r2SCAN meta-GGA gives intermetallic YbCuAl₂ (#166) a net spin moment of 0.00 μ_B/atom.
r2SCAN+rVV10 predicts that BaZn(CO₃)₂ (#148) has an elongation of the crystal's equilibrium form of 1, a flatness of the Wulff construction of 1.34, an area fraction of the dominant facet family in the Wulff shape of 81 %, an area-weighted mean surface energy from the Wulff construction of 0.51 J/m2, a nanoparticle formation energy (size 5 nm) of -1.977 eV per atom and a sphericity of the Wulff shape of 0.86.
Experiment gives Mn3Al2Si3O12 (Ia-3d) a formation enthalpy of -5695 kJ/mol (polycrystal). r2SCAN+U predicts that Mn₃Al₂Si₃O₁₂ garnet has a formation enthalpy of -2.90 eV per atom.
As measured, CsCdAuS2 (phase not stated) has a band gap of 3.0 eV. evGW0 predicts that CsCdAuS₂ (cesium cadmium gold sulfide) (#67) has a theoretical bandgap energy of 3.83 eV.
r2SCAN+U gives TaMo₂O₈ (tantalum molybdenum oxide) (#8) a formation enthalpy of -2.30 eV per atom.
Experimentally, Bi2Ge3Te6 (R-3m) has a band gap of 0.24 eV (0 K). HSE06 with spin-orbit coupling gives Bi₂Ge₃Te₆ (#160) a theoretical bandgap energy of 0.00 eV.
r2SCAN meta-GGA gives intermetallic Pr₂Cu₅Al₅ (#47) a shear modulus μ of 54 GPa and a modulus of elasticity in tension of 137 GPa.
r2SCAN+rVV10 predicts that WIn₃₁Sn₁₆S₁₆ (tungsten indium tin sulfide) (#3) (remark: the magnetic order is undecided) has a maximum local magnetic moment of 1.48 μB, a magnetization of 0.02 T, a magnitude of the spin polarization at the Fermi level of 76 % and a min(E_non-FM) − E_FM of 0.0 meV per magnetic atom.